TeO2 (space group P21/m), no spin by r²SCAN+rVV10 -> ρ 5.71 g/cm3, cohesive energy 3.76 eV per atom [experiment: TeO2 (P41212): cohesive energy = 3.57 eV per atom (heats of formation); TeO2 (paratellurite, P41212): density = 5.99 g/cm³ (298 K)]
SrIrO4 (space group Pbcn) by r2SCAN -> largest atomic magnetic moment 0.93 μ_B, saturation magnetization 0.00 T, energy by which FM order is favored over the best competing order -145 meV per magnetic atom
Pd2CoSb (space group Fm-3m) by PBEsol (remark: the magnetic order is undecided) -> largest atomic magnetic moment 1.57 μ_B, saturation magnetization 0.31 T, magnitude of the spin polarization at the Fermi level 57 %, energy by which FM order is favored over the best competing order 0.0 meV per magnetic atom
AgMo(PO4)F2 (space group P2_12_12_1) by r²SCAN+U -> heat of formation -2.14 eV per atom
In2Ge2S3 (space group P-3m1) by r²SCAN+rVV10 -> volume per atom 23.9 Å³ per atom
Sc4InN5 (space group I4/mmm) by r2SCAN -> ρ 4.60 g/cm3, decomposition energy (negative if stable) 353 meV per atom, cohesive energy 5.66 eV per atom
TiAuP (space group Pm) by r²SCAN+rVV10 -> volume per atom 16.2 Å³ per atom
K2HgSn (space group P6_3/mmc) by r²SCAN+rVV10 -> ρ 4.79 g/cm3, decomposition energy (negative if stable) 31 meV per atom, cohesive energy 1.79 eV per atom, density of states at the Fermi level 0.04 per eV per atom
FePd2 (space group I4/mmm) by r2SCAN -> magnetic moment 1.34 μB per atom
Ga2RuOS2 (space group P1) by r²SCAN+rVV10 -> heat of formation -0.91 eV per atom
CsCl-type ScIr by the RPA on formation and cohesion (on r²SCAN's orbitals) -> RPA formation energy -1.08 eV per atom, RPA cohesive energy 6.67 eV per atom [experiment: formation enthalpy = -179.4 kJ/mol, or -0.9297 eV/atom (powder, direct synthesis calorimetry)]
Co5Al2Te3 (space group P63mc) by r²SCAN+rVV10 -> ρ 7.25 g/cm3, decomposition energy (negative if stable) 75 meV per atom, cohesive energy 4.22 eV per atom, density of states at the Fermi level 0.42 per eV per atom